Calculated properties

## gadolinium zinc aluminum sulfide (Gd3ZnAlS7) [P63]
Boltzmann equation in r2SCAN results
remark: without scattering by spins
r2SCAN anisotropy ratio (max/min) of the lattice thermal conductivity κ_L at 300 K: 1.78
lowest directional κ_L at 300 K (r2SCAN): 1.16 W/mK
isotropic average of the lattice thermal conductivity tensor at 300 K (Boltzmann transport, r2SCAN meta-GGA): 1.46 W/mK

## intermetallic ZrCu7Al5 [Imm2]
anisotropic Eliashberg theory in r2SCAN results
anisotropic Eliashberg T_c (r2SCAN, with any spin-orbit correction): 0.0 K

## NiAs-type MnSb [P63/mmc]
r2SCAN results
compression modulus: 55 GPa

## calcium titanium tin oxide (CaTi2SnO6) [Pmn21]
G0W0@r2SCAN, before the exciton results
calculated fundamental gap from G0W0 without electron–hole interaction: 2.66 eV

## titanium tantalum nitride (TiTaN) [P4/nmm], double counting: following, bands: r2scan, kelvin: 600, wavelength: 5000
r2SCAN+DMFT at 600 K with no U on the anions, paramagnetic, from the conductivity under 0.5 eV results
plasma energy from the DMFT conductivity integrated up to 0.5 eV: 4.48 eV

## SrPb2SnTe4 [P4/mmm]
r2SCAN+rVV10 results
compression modulus: 42 GPa

## GaO4P(211) surface [I-4]
r2SCAN results
surface energy: 1.11 J/m^2

## Cr3BO6 [Pnma]
Boltzmann equation in r2SCAN results
off-diagonal share of the lattice thermal conductivity at 300 K from r2SCAN Boltzmann transport: 1.68 %
average phonon broadening relative to mode frequency at 300 K from the BTE with the r2SCAN functional: 0.56 %

## Y5Ni2Bi [I4/mcm]
r2SCAN results
volume per atom: 25.0 Å³ per atom

## B2Na2O10TeY2 [P21/c]
r2SCAN+rVV10 results
volume per atom: 11.9 Å³ per atom
lab value: volume = 12.00 Å³/atom (293 K, diffraction)

## intermetallic TbFe2Al [P-3m1]
r2SCAN results
crystal density: 7.33 g/cm3
signed distance to the hull of all other phases (positive above): 65 meV per atom
electronic DOS g(E_F): 0.60 per eV per atom

## La2CoSb4 [P-4m2], (102) surface
r2SCAN results
surface energy: 0.79 J/m^2

## zirconium tin telluride (ZrSnTe) [P4/nmm]
r2SCAN results
energy width of the hyperbolic regime: 0.40 eV
C*_ab: 1
CIELAB L*: 74.8
CIELAB a*: 1
b* value: 0.0
lowest of the three principal plasma energies: 0.81 eV

## rhombohedral perovskite GaLaO3
HSE06 results
calculated lowest direct bandgap: 5.63 eV
calculated E_gap with SO coupling: 5.49 eV
crystal density: 7.26 g/cm3
signed distance to the hull of all other phases (positive above): 17 meV per atom
lab value: GaLaO3 (Pnma): band gap = 4.4 eV; GaLaO3 (orthorhombic perovskite, Pnma): band gap = 4.4 eV; GaLaO3 (perovskite, Pnma): density = 7.208 g/cm³ (from unit-cell volume)

## strontium calcium titanium oxide (Sr2CaTi3O9) [P4/mmm]
HSE06 results
calculated band-gap energy: 3.38 eV

## cubic antiperovskite CuMn3N(111) surface
r2SCAN results
surface energy: 1.93 J/m^2